Computed values

formula; space group; case; functional; remark; result; lab value
Al₃P₂As; P3m1, trigonal; -; DFT (PBEsol); -; V/N 21.3 Å³ per atom; -
carborundum (SiC); F4̄3m, cubic; constrained to the GeC lattice; DFT (PBEsol); -; bulk modulus B 117 GPa; unstrained SiC (3C, F-43m): bulk modulus 227 GPa (Raman)
TiSnS4; I-4; +3% uniaxial strain along [001]; DFT-LDA; doubtful; low-frequency dielectric constant 14.0; -
V2S3Se; P-6m2; P-6m2 order with 20% unlike pairs; DFT (r2SCAN); doubtful: it includes the strain energy of another functional's geometry; relative energy E_rel (reference: P3m1 ordering) -0.854 meV atom⁻¹; -
tantalum(IV) selenide (TaSe₂); P6₃/mmc, hexagonal; (0001) biaxial strain, ε = -0.75%; PBE+D3(BJ); -; V/N 21.2 Å³ per atom; unstrained TaSe2 (P63/mmc): volume 21.58 Å³/atom (diffraction)
BaK₂GeO₄; I4̄, tetragonal; at 6 gigapascals; DFT (PBEsol); -; electron effective mass 0.42 m₀; -
mercury(I) bromide (HgBr); I4/mmm, tetragonal; under uniaxial strain of +1.6% in the [100] direction; r²SCAN+D3(BJ); -; V/N 30.4 Å³ per atom; unstrained HgBr (I4/mmm): volume 30.00 Å³/atom (diffraction)
Ga₂InAs₃; Imm2, orthorhombic; -; PET-MAD-S 1.6 (machine-learned potential); -; E_form -0.41 eV atom⁻¹; -
Zr₂CSn MAX phase; -; (0001) biaxial strain, ε = -0.75%; PET-OMat-S (machine-learned potential); -; V/N 18.0 Å³ per atom; -
Zn₂MgO₃; P3m1, trigonal; 33% unlike-species pairs, P3m1 ordering; SevenNet-l3i5 (machine-learned potential); -; relative energy E_rel (reference: P63mc ordering) -0.004 meV atom⁻¹; -
HfO2; P42/nmc; -2% biaxial strain in the (001) plane; DFT (PBE); -; "strain-induced change in total energy 16.40 meV atom⁻¹; average in-plane normal stress (+ tensile, − compressive) -12.22 GPa"; -
GaInTe₃; P6₃/mmc, hexagonal; -; PET-MAD-S 1.6+D3(BJ) (machine-learned potential); -; min. optical phonon freq. at Γ (imag. as negative) -127.0 cm^-1; -
PtTiS₂Se₂; P3̄m1, trigonal; -; rev-vdW-DF2; -; V/N 20.5 Å³ per atom; -
pyrochlore silver tantalate; Fd3̄m, cubic; (110) biaxial strain, ε = -1.2%; DFT (PBE); doubtful; hole conductivity effective mass (directional harmonic mean) 1.101 m₀; -
Sc2TaNbN4; P3m1; at 5 GPa; DFT (PBE); -; average DOS within approximately ±0.4 eV of the Fermi level 0.120 states/eV per atom; -
TiGaInAs₃; P3m1, trigonal; -; DFT (PBE); -; "average DOS within approximately ±0.2 eV of the Fermi level 0.506 states/eV per atom; spin polarization near the Fermi level 80.28 %; largest on-site spin moment 0.753 μB"; -